Calculated properties

crystal & symmetry & system & functional & remark & ionization potential [eV] & observed \\
\hline
w-boron nitride(101̄0) slab & P6₃mc, #186 & 6.6 Å thick layer & DFT (PBEsol) & - & 5.9 & - \\
Cd₂ZnCl₆ & C2/m, #12 & 2D sheet, 2L & DFT-LDA & - & 8.2 & - \\
Sc2O3 & P-3m1 & (10-11) surface, 10.3 Å film & DFT (PBEsol) & - & 2.7 & - \\
Mg₂AsI(112̄0) slab & R3m, #160 & 8.8 Å thick layer & DFT (PBE) & - & 5.1 & - \\
CdZn₂S₂Se(100) slab & Imm2, #44 & 3.9 Å thick layer & DFT (PBEsol) & - & 5.8 & - \\
InAl2As3 & P3m1 & (11-20) surface, 8.3 Å film & DFT (PBE) & - & 5.2 & - \\
Al2PAs & R3m & (11-20) surface, 7.9 Å film & DFT (PBE) & - & 5.5 & - \\
ordered Na₀.₅Li₀.₅SbSe₂(010) slab & Cm, #8 & 14.3 Å thick layer & DFT-LDA & - & 5.0 & - \\
ordered Sr₀.₂₅Ca₀.₇₅CdBr₄ & - & 2D sheet & DFT (PBE) & - & 7.4 & - \\
ordered MgS₀.₅Se₀.₅(112̄0) slab & P3m1, #156 & 6.2 Å thick layer & DFT (PBE) & - & 6.1 & - \\
GeBi₂Te₄ & R3̄m, #166 & 2D sheet, 2L & r2SCAN meta-GGA & - & 5.0 & - \\
PbCdSeTe & R3m & (11-20) surface, 6.4 Å film & HSE06 hybrid DFT & - & 5.4 & - \\
rutile TiO2 & P42/mnm & (101) surface, 10.0 Å film & HSE06 hybrid DFT & - & 7.7 & TiO2 (P42/mnm): ionisation energy 8 eV ((110) face) \\
rutile-type ZrO2 & P42/mnm & (001) surface, 8.1 Å film & DFT-LDA & - & 5.5 & - \\
GeSiO4 & P21 & (100) surface, 4.3 Å film & HSE06@PBE & - & 9.7 & - \\
LiC(100) slab & Immm, #71 & 5.4 Å thick layer & LAK & - & 6.3 & - \\
ordered In₀.₅Ga₀.₅Se & R3m, #160 & 2D sheet, 2L & PBE0@PBE & doubtful & 6.1 & - \\
zirconium triselenide (ZrSe₃) & P2₁/m, #11 & 2D sheet, 2L & rev-vdW-DF2 & - & 5.4 & - \\
Ga2SeS & - & sheet & DFT-LDA & doubtful & 6.1 & - \\
GeSc₂Te₄(100) slab & I4̄m2, #119 & 5.8 Å thick layer & DFT (PBEsol) & - & 4.9 & - \\
rhombohedral tungsten disulfide & - & 2D sheet, 5L & PBE+D3(BJ) & doubtful & 4.8 & WS2 (R3m): ionisation energy 5.74 eV (film, 1 layer) \\
BiSbTe₃ & R3m, #160 & 2D sheet, 3L & PBE+rVV10L & doubtful & 4.8 & - \\
GeSe & - & Te substituting for Se in a sheet, 1 in 18 & DFT (PBE) & - & 4.5 & - \\
SnGeSe2 & Pmc21 & sheet, 3 layers & DFT-LDA & doubtful & 5.1 & - \\
antifluorite potassium oxide(110) slab & - & 4.5 Å thick layer & PBE+D3(BJ) & - & 2.3 & - \\
thortveitite-type In2Ge2O7 & C2/m & (110) surface, 15.9 Å film & HSE06@PBE & doubtful: the step to a band edge, which was taken from another method's bands, may not hold here & 8.8 & - \\
tetragonal cesium perrhenate(001) slab & I4₁/amd, #141 & 7.3 Å thick layer & DFT-LDA & - & 7.6 & - \\
4H-gallium selenide & - & 2D sheet, 3L & PBE+D3(BJ) & - & 5.3 & GaSe (phase not stated): ionisation energy 5.4 eV \\
chalcopyrite AgInSe2 & I-42d & (110) surface, 4.3 Å film & DFT (PBEsol) & - & 5.8 & - \\
Ir₂SbAsS₂(001) slab & P2₁, #4 & 17.7 Å thick layer & DFT (PBEsol) & - & 5.0 & - \\
cadmium germanium nitride (CdGeN₂) & - & thin (112̄0)-oriented layer, ~8 Å thick, indexed on the ordered crystal's axes, outermost Cd replaced by Hg & DFT (PBEsol) & - & 5.4 & - \\
2H-Si₀.₅Ge₀.₅(101̄0) slab & - & H-capped slab of thickness 16.9 Å & DFT-LDA & - & 4.4 & - \\